## cubic Ni3Tc (Pm-3m, cubic)
PBEsol results
E_f: 0.14 eV per atom

## (110) zinc-blende mercuric selenide surface (F-43m, cubic), 8.9 Å thick film
HSE06 results
calculated direct band gap: 1.266 eV
experiment: bulk HgSe (F-43m): band gap 0.0 eV (zero-gap material)

## monoclinic Al3Ga3As2Sb4 (Cm, monoclinic), substitutional Sn on the Sb site (site 4 of 4), x_Sn = 12.5%
PBEsol results
calculated energy separation between the highest filled and lowest empty states: 0.000 eV

## InAlO3 (P63/mmc), (10-10) surface, 11.3 Å film
r2SCAN results
conduction band minimum below the vacuum level: 3.84 eV

## (11-20) rhombohedral PtKCsCl3Br3 surface (R3m, rhombohedral), 7.5 Å thick film
PET-OMAD-S (machine-learned potential) results
surface formation energy: 0.07 J/m2

## In2GaAs3 (I-4m2), (100) surface, 8.4 Å film
LDA results
conduction band minimum below the vacuum level: 4.30 eV

## (001) monoclinic CuAg surface (C2/m, monoclinic), 4.3 Å thick film
PBEsol results
calculated bandgap: 0.00 eV

## (110) tetragonal germanium(IV) sulfide surface (I-42d, tetragonal), 11.8 Å thick film
PBEsol+D3(BJ) results
conduction band minimum below the vacuum level: 4.58 eV

## germanium monosulfide (GeS), substitutional Sb on the S site in a sheet, x_Sb = 6.25%
HSE06 results
remark: doubtful: the k-mesh, or the interpolation on it, may be too coarse
valence band maximum below the vacuum level: 5.12 eV

## rhombohedral Ba2HF3 (R3m, rhombohedral)
PET-MAD-S 1.6 (machine-learned potential) results
bulk modulus B_0: 52 GPa

## half-Heusler ZrCoSb (F-43m), neutral Co-on-Sb antisite, 24-atom cell
PBEsol results
remark: doubtful: the moment doesn't fit the electron count, so bands are partly filled on this k-mesh
net spin magnetisation per cell: 1.349 μ_B
maximum atom-resolved spin moment: 1.531 μ_B

## cubic BYNO (Ba2YNbO6) (Fm-3m, cubic), (110)-oriented surface, 6.0 Å thick film
LAK results
conduction band minimum below the vacuum level: 2.75 eV

## trigonal Al2GaSrAs (P3m1, trigonal), substitutional Ge on the Ga site, 1 out of 6
vdW-DF results
density of electronic states g(E) within roughly 0.4 eV on either side of the Fermi level: 0.233 states/eV per atom

## CoAgAl2 (P4/mmm), neutral Co-on-Ag antisite, under -2.4% of biaxial strain in the (001) plane (on the ordered crystal's own axes), 32-atom cell
PBEsol results
remark: doubtful
net spin magnetisation per cell: 2.348 μ_B

## delafossite AlAuO2 (R-3m, rhombohedral)
MACE-MPA-0 (machine-learned potential) results
bulk modulus B_0: 166 GPa

## Cu2PdSn (P21/m), (010) surface, 8.8 Å film
PBEsol results
density of electronic states g(E) within roughly 0.2 eV on either side of the Fermi level: 0.366 states/eV per atom

## (110) zinc-blende aluminium phosphide surface, 7.7 Å thick film
HSE06@PBE results
valence band maximum below the vacuum level: 6.26 eV

## trigonal Ge2Sc2Te5 (P-3m1, trigonal), substitutional Zn on the Sc site, 1 out of 8
optB88-vdW results
remark: doubtful: it includes the strain energy of another functional's geometry
ΔE_sub: 2.81 eV

## hexagonal HgK2As (P63/mmc, hexagonal)
PBEsol results
cell volume per atom: 30.5 A^3/atom

## (100) orthorhombic ordered NiGe0.5Si0.5 surface (Pmn21, orthorhombic), 5.1 Å thick film
PBEsol results
average nearest-neighbour interatomic distance: 2.271 Å
slab thickness between the outermost nuclei: 3.356 Å
min. internuclear distance: 2.232 Å

## orthorhombic Nb2AlScO8 (C222, orthorhombic)
r2SCAN results
Sc–neighbour distance averaged over the 6 closest atoms: 2.097 Å

## CuZnS4 (P21/c), (001) surface, 5.9 Å film
PBE results
average nearest-neighbour interatomic distance: 2.184 Å
slab thickness between the outermost nuclei: 4.283 Å
min. internuclear distance: 2.071 Å

## 4H-silicon carbide, substitutional Bi on the Si site (site 2 of 2), 1 out of 16
LDA results
remark: doubtful: it includes the strain energy of another functional's geometry
ΔE_sub: 6.79 eV

## hexagonal GaTi2 (P63/mmc, hexagonal)
PBEsol results
E_f: -0.45 eV per atom
experiment: formation enthalpy -117 kJ/mol, or -0.4042 eV/atom (powder, 298 K, direct synthesis calorimetry)

## (11-20) hexagonal HfSe surface (P-6m2, hexagonal), 3.5 Å thick film
r2SCAN results
surface formation energy: 1.24 J/m2

## RuRhAl2 (P4/mmm), neutral Rh-on-Ru antisite, 32-atom cell
r2SCAN results
remark: doubtful
density of electronic states g(E) within roughly 0.4 eV on either side of the Fermi level: 0.301 states/eV per atom

## monoclinic zirconium triselenide (ZrSe3) (P21/m, monoclinic), sheet, 1-layer
r2SCAN+D3(BJ) results
valence band maximum below the vacuum level: 5.62 eV

## sphene (calcium titanium silicate) (C2/c, monoclinic), neutral Ti on the Si site, supercell of 32 atoms
LDA results
calculated largest energy gap near the Fermi level: 3.163 eV
calculated energy separation between the highest filled and lowest empty states: 3.163 eV

## 6H-lead(II) iodide (P3m1, trigonal), substitutional Te on the I site (site 3 of 6), 1 out of 24
PBEsol results
net spin magnetisation per cell: 1 μ_B
maximum atom-resolved spin moment: 0.486 μ_B

## Ca2BiNbO6 (Amm2), La substituting for Ca, 1 in 8
HSE06 results
calculated energy separation between the highest filled and lowest empty states: 1.667 eV
net spin magnetisation per cell: 1 μ_B
maximum atom-resolved spin moment: 0.338 μ_B

## (001) cubic AlNb4Te8 surface (F-43m, cubic), 11.2 Å thick film
PBE results
average nearest-neighbour interatomic distance: 2.701 Å
slab thickness between the outermost nuclei: 8.819 Å
min. internuclear distance: 2.649 Å

## tetragonal Al4Ni3Mn (P4/mmm, tetragonal)
PBEsol results
bulk modulus B_0: 164 GPa